Calculated properties

Calculations on CaGeSeO₆ in No. 149 with r2SCAN yield a lowest q = 0 optical phonon frequency ν_opt (minus sign if imaginary) of 192.4 1/cm, an orientationally averaged electronic relative permittivity εr,∞ of 3.398, an isotropically averaged refractive index n(λ → ∞) of 1.843 and a birefringence (ne − no) of -0.174. Calculations on NaIrTe₂ in No. 194 (+1.5% (0001) biaxial strain) with HSE06 yield a lattice parameter along the a axis of 4.084 Å, a lattice parameter c of 14.62 Å, a mass density of 7.396 g cm⁻³, a ⟨dNN⟩ of 2.851 Å, a distance from sodium to the closest atom in its first coordination shell of 3.339 Å and a maximum distance from Na to its first-shell neighbors of 3.339 Å. Calculations on RbNbCl₆ in No. 148 (8 GPa) with r2SCAN yield a total (electronic + ionic) dielectric constant of 8.5. Calculations on ZrPbO₄ in No. 109 with PBEsol yield a lowest q = 0 optical phonon frequency ν_opt (minus sign if imaginary) of 42.56 1/cm. With LDA, we obtain for Ti₃N₂ in No. 167 (in the Zr₃N₂ lattice) a density of states within about 0.2 eV of the Fermi energy of 0.641 states/eV per atom. With r2SCAN, we obtain for Sn₃N₄ (tritin tetranitride) in No. 62 a mean atomic volume of 12.7 Å^3/atom. Calculations on SnGe2Si2 in R3m with r2SCAN (remark: without LO-TO splitting) yield a maximum zone-center phonon frequency (no LO-TO splitting) of 392 1/cm. Calculations on zinc-blende magnesium telluride (ε_[001] = +2%, uniaxial) with HSE06 yield a calculated min. direct gap of 3.199 eV. Measurements on unstrained MgTe (F-43m) find a band gap of 3.6 eV.